Computed values

Compound  Space group  Case  Functional  Remark  Result  experiment
Lu₃O₄Br  P4/mmm  lattice fixed to that of La₃O₄Br  LDA (VWN)  -  calculated minimum direct band gap 2.206 eV  -
HgCdSe₂  Pmc2₁  -  mBJ  -  calculated minimum direct band gap 0.965 eV  -
MgCdO2  R3m  at 2 GPa  evGW@r²SCAN  -  calculated minimum direct band gap 2.771 eV  -
HgMgSe₂  Cm  at a pressure of 4 GPa  HSE06  -  calculated minimum direct band gap 1.699 eV  -
GeSi2  P3m1  -  PBEsol  -  calculated minimum direct band gap 0.817 eV  -
CaPbCl₄  P4/mmm  -  HSE06  -  calculated minimum direct band gap 5.061 eV  -
trigonal selenium  P3₁21  under uniaxial strain of -0.75% in the [11̄00] direction  r²SCAN+D3(BJ)  doubtful: it relaxed to a cell whose proportions differ from the given one's by over 8%  calculated minimum direct band gap 1.261 eV  unstrained Se (P3221): smallest direct gap = 1.95 eV (at an unstated temperature)
aluminum niobate (AlNbO₄)  Cmmm  -  LDA  -  calculated minimum direct band gap 1.392 eV  -
Li3AsSe3S  Cm  on the lattice of Li3SbSe3S  BEEF-vdW  -  calculated minimum direct band gap 1.296 eV  -
LiCd2GaS4  I-42m  +3% biaxial strain in the (001) plane  LDA  -  calculated minimum direct band gap 1.903 eV  -
CaLa₂SnO₆  R3  -  DD-r²SCANH  -  calculated minimum direct band gap 6.919 eV  -
SiGe  R-3m  +2% biaxial strain in the (11-20) plane  GFN1-xTB (tight binding)  -  calculated minimum direct band gap 0.371 eV  -
SrPtO₃  Imma  (100) in-plane biaxial strain of +2%, no out-of-plane cell relaxation  HSE06  -  calculated minimum direct band gap 1.388 eV; energy difference ΔE with respect to the unstrained lattice 13.15 meV/atom; half-trace of the in-plane stress tensor (compression negative) 8.126 GPa  -
Cu₂Hg₂Sc₂TeS₅  P1  -  HSE06  -  calculated minimum direct band gap 1.562 eV  -
Cu₂CdGeS₂Se₂  C2  -  r2SCAN  -  calculated minimum direct band gap 0.443 eV  -
Hf₂CN₄  P3̄m1  uniaxial ε_[0001] = +2%, ε⊥ = 0  HSE06  -  calculated minimum direct band gap 3.887 eV; energy difference ΔE with respect to the unstrained lattice 5.010 meV/atom; axial stress under uniaxial loading (tensile positive) 6.883 GPa  -